{"compound": "elpasolite InNaCs2F6", "method": "Slack's formula on r²SCAN's elastic constants", "lattice thermal conductivity at 300 K from the Slack model [W/mK]": 2.3}
{"compound": "ZnGeI4", "space_group": "Pm", "method": "r²SCAN+D4", "mass density [g/cm³]": 4.68, "decomposition energy ΔEd (compound minus competing phases) [meV atom⁻¹]": 42}
{"compound": "SnRb2I6", "space_group": "Fm-3m", "method": "r²SCAN+rVV10", "ΔEf [eV/atom]": -1.00}
{"compound": "Bi2EuO4Cl", "space_group": "P4/mmm", "method": "r²SCAN+rVV10", "total magnetic moment per atom [μ_B/atom]": 0.00}
{"compound": "double perovskite ReBa2LiO6", "method": "DFT-r2SCAN", "cell volume per atom [Å^3/atom]": 13.4}
{"compound": "ZnGa2GeN4", "space_group": "Pmn21", "method": "DFT-PBE", "total magnetic moment per atom [μ_B/atom]": 0.00}
{"compound": "RuRb2F6", "space_group": "P-3m1", "method": "DFT-PBE", "total magnetic moment per atom [μ_B/atom]": 0.22}
{"compound": "KMoCl6", "space_group": "P21/m", "method": "r²SCAN+U+rVV10", "cell volume per atom [Å^3/atom]": 28.0}
{"compound": "AlAgTe2", "space_group": "I-42d", "method": "DFT-PBE", "cell volume per atom [Å^3/atom]": 31.4, "experimental value": "volume = 29.31 Å³/atom (diffraction)"}
{"compound": "KCsO", "space_group": "F-43m", "method": "r²SCAN+rVV10", "mass density [g/cm³]": 4.09, "decomposition energy ΔEd (compound minus competing phases) [meV atom⁻¹]": 68, "E_coh [eV/atom]": 2.65}
{"compound": "La2GdAs2", "space_group": "P-3m1", "method": "DFT-r2SCAN", "mass density [g/cm³]": 6.05, "E_coh [eV/atom]": 4.88, "Fermi-level density of states [per eV per atom]": 0.60}
{"compound": "PbBaF6", "space_group": "R-3m", "method": "DFT-PBE", "total magnetic moment per atom [μ_B/atom]": 0.00}
{"compound": "BPS4", "space_group": "I222", "method": "DFT-HSE06", "computed smallest valence-to-conduction band separation at the same k-point [eV]": 4.00, "mass density [g/cm³]": 1.66, "decomposition energy ΔEd (compound minus competing phases) [meV atom⁻¹]": -47, "experimental value": "BPS4 (alloy, Ibam): band gap = 3.3 eV (UV-vis-NIR spectroscopy); BPS4 (α, orthorhombic, I222): density = 1.98 g/cm³ (experimental, not X-ray)"}
{"compound": "monoclinic CuF2", "space_group": "P2_1/c", "method": "r²SCAN+rVV10", "mass density [g/cm³]": 4.98, "decomposition energy ΔEd (compound minus competing phases) [meV atom⁻¹]": -210, "E_coh [eV/atom]": 3.82, "experimental value": "density = 4.85 g/cm³, cohesive energy = 3.55 eV per atom (heats of formation)"}
{"compound": "VGaO4", "space_group": "I-4", "method": "DFT-PBE", "ΔEf [eV/atom]": -2.15}
{"compound": "Zn3La3Ge2SbO14", "space_group": "P321", "method": "DFT-HSE06", "ΔEf [eV/atom]": -2.31}